CdSiP2 chalcopyrite, Ge substitutional on Cd, 1 out of 10
functional: optB88-vdW
remark: doubtful: it includes the strain energy of another functional's geometry
energy of substitution: 1.50 eV

γ-InSe, 2D slab, 1-layer slab
functional: SCAN+rVV10
theoretical band gap: 1.84 eV
experiment: InSe (gamma, layered, R3m): optical gap 1.9 eV (few layers, 2 layers, photoluminescence)

hafnium titanium nitride (HfTiN) [No. 12]
functional: SOGGA11
average DOS within approximately ±0.4 eV of the Fermi level: 0.693 states/eV per atom

Ru-Ir-Ga compound RuIr5Ga4 [No. 123], (110) surface, film 8.0 angstroms in thickness
functional: PBEsol
average DOS within approximately ±0.2 eV of the Fermi level: 0.637 states/eV per atom